Simulation summary

## monoclinic FeMn2V8 (C2/m, monoclinic), double counting: fixed, bands: pbesol, kelvin: 600
PBEsol+DMFT at 600 K with a fixed double counting, paramagnetic results
paramagnet's gap by DMFT: 0.0 eV
mass enhancement by DMFT: 1.32
electronic heat capacity coefficient γ by DMFT, per formula unit: 29.7 mJ/(mol K²)
paramagnet's largest lasting local moment along one axis by DMFT: 0.34 μB
largest instantaneous local moment along one axis by DMFT: 2.07 μB

## MnPd7 (Fm-3m)
DFT-r2SCAN results
net moment: 0.80 μB/atom

## B3 beryllium selenide
DFT-r2SCAN results
calculated least direct gap: 5.03 eV
experimental value: smallest direct gap 5.5 eV (zincblende, direct gap at zone centre)

## W2Cr (Cmcm)
DFT-r2SCAN results
energy of formation: 0.14 eV/atom

## chalcopyrite magnesium silicon arsenide
a photovoltaic cell's simulation (drift-diffusion, with HSE06's gap and AMSET on r2SCAN's bands) results
cell efficiency under the laser at 520 nm: 7.3 %
fill factor under the laser at 520 nm: 70 %
short-circuit current per watt under the laser at 520 nm: 89 mA/W
open-circuit voltage under the laser at 520 nm: 1.17 V

## Cu2ZnCl4 (I-42m), (100) surface
DFT-r2SCAN results
surface energy: 0.15 J/m2

## orthorhombic InAsS (Pnma, orthorhombic)
DFT-HSE06 results
calculated band gap: 1.60 eV

## B31 rhodium germanide
DFT-r2SCAN results
energy of formation: -0.56 eV/atom
experimental value: formation enthalpy -113.8 kJ/mol (direct synthesis calorimetry)